Computed values

When D022 NbGa3 (in the NbAl3 lattice) is calculated with r²SCAN, the density of states within about 0.2 eV of the Fermi energy is 0.134 states/eV per atom.

When InAlP2 [P-4m2] (in the GaAlP2 lattice) is calculated with GW (G₀W₀@PBEsol), the calculated minimum direct energy gap is 1.907 eV. As measured, Al0.5In0.5P (alloy, F-43m) has a smallest direct gap of 2.69 eV (film, 5 K).

When NiAl2 [P-3m1] is calculated with GGA-PBE (remark: doubtful), the mean magnitude of the group velocity on the Fermi surface is 5.700 10⁵ m/s.

When Sc3AlN4 [I4/mmm] is calculated with GGA-PBEsol, the single-crystal elastic constant C33 is 431.8 GPa, the single-crystal elastic constant C44 is 180.8 GPa, the VRH Poisson's ratio is 0.198, the vL (polycrystal) is 10.13 km/s, the transverse sound velocity vt of the polycrystalline aggregate is 6.219 km/s and the Debye temperature ΘD from the average sound velocity is 932.1 K.